Computed values

La2CuBiS5 in Ima2
functional: HSE06
crystallographic density Dx: 6.017 g/cm3
mean NN distance: 2.511 angstrom
unit-cell parameter a: 13.33 angstrom
lattice parameter b: 7.625 angstrom
c: 7.719 angstrom
average Bi-site bond length (4 nearest neighbors): 2.669 angstrom

A15 GaV₃, +3% biaxial strain parallel to (001)
functional: PBEsol
crystallographic density Dx: 6.831 g/cm3
mean NN distance: 2.370 angstrom
min. V–1NN distance: 2.285 angstrom
maximum first-shell V–neighbour separation r_max: 2.981 angstrom
strain along the (001) plane normal: -3.141 %
measured: unstrained GaV3 (Pm-3n): density = 6.64 g/cm³ (x-ray lattice parameters)

MoHfSi in P6̄2m
functional: r²SCAN
crystallographic density Dx: 10.20 g/cm3
mean NN distance: 2.622 angstrom
unit-cell parameter a: 7.032 angstrom
c: 3.450 angstrom
average Hf-site bond length (11 nearest neighbors): 2.889 angstrom

cubic perovskite MgCsCl₃
functional: HSE06
crystallographic density Dx: 3.323 g/cm3
mean NN distance: 2.755 angstrom
unit-cell parameter a: 5.088 angstrom
average Mg-site bond length (6 nearest neighbors): 2.544 angstrom
measured: MgCsCl3 (hexagonal, CsNiCl3 type, P63/mmc): density = 3.07 g/cm³ (single crystal, directly measured density)

LuRhPtAu in Pmmm
functional: r²SCAN
crystallographic density Dx: 16.48 g/cm3
mean NN distance: 2.851 angstrom
unit-cell parameter a: 3.955 angstrom
lattice parameter b: 4.108 angstrom
c: 4.154 angstrom
average Lu-site bond length (12 nearest neighbors): 2.880 angstrom

Zn₂Be₂TeSe₃ in C2
functional: HSE06
crystallographic density Dx: 5.030 g/cm3
mean NN distance: 2.325 angstrom
unit-cell parameter a: 12.22 angstrom
lattice parameter b: 5.561 angstrom
c: 5.571 angstrom
conventional unit cell angle β: 116.5 deg

Cu₃MnAu₈ in C2/m
functional: r²SCAN
crystallographic density Dx: 15.86 g/cm3
mean NN distance: 2.693 angstrom
unit-cell parameter a: 8.173 angstrom
lattice parameter b: 8.195 angstrom
c: 6.043 angstrom
conventional unit cell angle β: 109.6 deg

CdRbSbBr₅Cl in P1
functional: r²SCAN
crystallographic density Dx: 3.745 g/cm3
mean NN distance: 2.794 angstrom
unit-cell parameter a: 7.118 angstrom
lattice parameter b: 7.134 angstrom
c: 7.509 angstrom
mean nearest-neighbour (NN) distance of chlorine for a coordination number of 2: 2.663 angstrom

AlZnMgCuS₄ in I4̄
functional: r²SCAN
crystallographic density Dx: 3.249 g/cm3
mean NN distance: 2.303 angstrom
unit-cell parameter a: 5.416 angstrom
c: 10.75 angstrom
mean nearest-neighbour (NN) distance of zinc for a coordination number of 4: 2.335 angstrom
mean nearest-neighbour (NN) distance of magnesium for a coordination number of 4: 2.431 angstrom

Y₂S₃ in R3̄c
functional: r²SCAN
crystallographic density Dx: 3.582 g/cm3
mean NN distance: 2.709 angstrom
unit-cell parameter a: 6.895 angstrom
c: 18.51 angstrom
average Y-site bond length (6 nearest neighbors): 2.749 angstrom
measured: Y2S3 (monoclinic, P21/m): density = 3.87 g/cm³ (theoretical density)

Ga₂AgKS₄ in I4̄2m
functional: r²SCAN
crystallographic density Dx: 3.615 g/cm3
mean NN distance: 2.424 angstrom
unit-cell parameter a: 5.310 angstrom
c: 13.51 angstrom
average K-site bond length (4 nearest neighbors): 2.892 angstrom

Ni₂La₂SiP in P6̄m2
functional: r²SCAN
crystallographic density Dx: 6.327 g/cm3
mean NN distance: 2.592 angstrom
unit-cell parameter a: 4.033 angstrom
c: 8.466 angstrom
average Si-site bond length (3 nearest neighbors): 2.328 angstrom

Al2GaP3 in P3m1
functional: r²SCAN
crystallographic density Dx: 2.938 g/cm3
mean NN distance: 2.365 angstrom
unit-cell parameter a: 3.865 angstrom
c: 9.464 angstrom
average Ga-site bond length (4 nearest neighbors): 2.367 angstrom

YLuO4 in C2/m
functional: r²SCAN
crystallographic density Dx: 7.262 g/cm3
mean NN distance: 1.969 angstrom
unit-cell parameter a: 13.32 angstrom
lattice parameter b: 3.653 angstrom
c: 6.757 angstrom
conventional unit cell angle β: 114.2 deg

CuAl5 in P-62m
functional: r²SCAN
crystallographic density Dx: 3.619 g/cm3
mean NN distance: 2.730 angstrom
average Cu-site bond length (12 nearest neighbors): 2.770 angstrom

GaIn₃TeSe₂S in Cm
functional: r2SCAN+D3(BJ)
crystallographic density Dx: 5.173 g/cm3
mean NN distance: 2.569 angstrom
unit-cell parameter a: 17.33 angstrom
lattice parameter b: 3.979 angstrom
c: 6.901 angstrom
conventional unit cell angle β: 99.08 deg

KCs₂I₃ in P3̄m1
functional: HSE06
crystallographic density Dx: 3.466 g/cm3
mean NN distance: 3.761 angstrom
unit-cell parameter a: 5.357 angstrom
c: 13.22 angstrom
average I-site bond length (6 nearest neighbors): 3.800 angstrom

K2In2As2O in C2/m
functional: HSE06
crystallographic density Dx: 4.280 g/cm3
mean NN distance: 2.504 angstrom
unit-cell parameter a: 12.95 angstrom
lattice parameter b: 4.251 angstrom
c: 7.804 angstrom
conventional unit cell angle β: 121.2 deg

K2LiYI6 in Fm-3m
functional: HSE06
crystallographic density Dx: 3.683 g/cm3
mean NN distance: 3.209 angstrom
unit-cell parameter a: 11.90 angstrom
average K-site bond length (12 nearest neighbors): 4.209 angstrom

CrB-type NiHf
functional: r²SCAN
crystallographic density Dx: 12.32 g/cm3
mean NN distance: 2.623 angstrom
unit-cell parameter a: 3.220 angstrom
lattice parameter b: 9.829 angstrom
c: 4.040 angstrom
average Ni-site bond length (9 nearest neighbors): 2.660 angstrom
measured: a = 3.22, b = 9.82, c = 4.12 Å (cell quoted from ICSD entry 638689, on the paper's own axes)

NbLuYAsO₈ in I4̄m2
functional: r²SCAN
crystallographic density Dx: 5.701 g/cm3
mean NN distance: 1.851 angstrom
unit-cell parameter a: 7.118 angstrom
c: 6.434 angstrom
average Nb-site bond length (4 nearest neighbors): 1.837 angstrom

In₂MgTe₄ in I4/m
functional: HSE06
crystallographic density Dx: 5.024 g/cm3
mean NN distance: 2.834 angstrom
unit-cell parameter a: 8.313 angstrom
c: 7.312 angstrom
average Mg-site bond length (4 nearest neighbors): 2.903 angstrom
measured: In2MgTe4 (β-Cu2HgI4 type, I-42m): density = 5.39 g/cm³

Mn₂SnS₆ in P3̄m1
functional: r2SCAN+rVV10
crystallographic density Dx: 3.894 g/cm3
mean NN distance: 2.423 angstrom
unit-cell parameter a: 3.486 angstrom
c: 17.05 angstrom
average Sn-site bond length (6 nearest neighbors): 2.526 angstrom

Nb₄CN in I4̄m2
functional: r²SCAN
crystallographic density Dx: 7.843 g/cm3
mean NN distance: 2.105 angstrom
unit-cell parameter a: 4.399 angstrom
c: 8.702 angstrom
average Nb-site bond length (3 nearest neighbors): 2.169 angstrom

RbNa2Sc3Te6 in Cm
functional: HSE06
crystallographic density Dx: 4.564 g/cm3
mean NN distance: 3.030 angstrom
unit-cell parameter a: 7.356 angstrom
lattice parameter b: 12.74 angstrom
c: 8.383 angstrom
conventional unit cell angle β: 107.1 deg

LaYPd2 in P4/mmm
functional: r²SCAN
crystallographic density Dx: 7.937 g/cm3
mean NN distance: 3.059 angstrom
unit-cell parameter a: 3.576 angstrom
c: 7.207 angstrom
average Pd-site bond length (13 nearest neighbors): 3.264 angstrom

ZnHf₂La in P4/mmm
functional: r²SCAN
crystallographic density Dx: 10.29 g/cm3
mean NN distance: 2.968 angstrom
unit-cell parameter a: 3.295 angstrom
c: 8.343 angstrom
average Hf-site bond length (13 nearest neighbors): 3.203 angstrom

CuLiBa₂ in P4/mmm
functional: r²SCAN
crystallographic density Dx: 3.957 g/cm3
mean NN distance: 3.515 angstrom
unit-cell parameter a: 4.022 angstrom
c: 8.955 angstrom
average Li-site bond length (8 nearest neighbors): 3.866 angstrom

AgNi₃N in Pm3̄m, -3% biaxial strain parallel to (001)
functional: r²SCAN
crystallographic density Dx: 9.378 g/cm3
mean NN distance: 2.014 angstrom
min. Ag–1NN distance: 2.601 angstrom
maximum first-shell Ag–neighbour separation r_max: 2.680 angstrom
strain along the (001) plane normal: 2.852 %

In3Al2AsN2P2 in Cm
functional: r²SCAN
crystallographic density Dx: 4.864 g/cm3
mean NN distance: 2.162 angstrom
unit-cell parameter a: 19.80 angstrom
lattice parameter b: 3.749 angstrom
c: 5.350 angstrom
conventional unit cell angle β: 104.4 deg

β-Sn in I4₁/amd
functional: PBEsol
crystallographic density Dx: 7.326 g/cm3
mean NN distance: 3.011 angstrom
mean nearest-neighbour (NN) distance of tin for a coordination number of 6: 3.071 angstrom
measured: density = 7.28 g/cm³ (white tin, 293 K)

TlIO₃ in R3m
functional: HSE06
crystallographic density Dx: 6.576 g/cm3
unit-cell parameter a: 6.365 angstrom
c: 8.190 angstrom
average Tl-site bond length (12 nearest neighbors): 3.300 angstrom
measured: density = 6.8 g/cm³ (trigonal), a = 6.346, c = 7.923 Å (trigonal)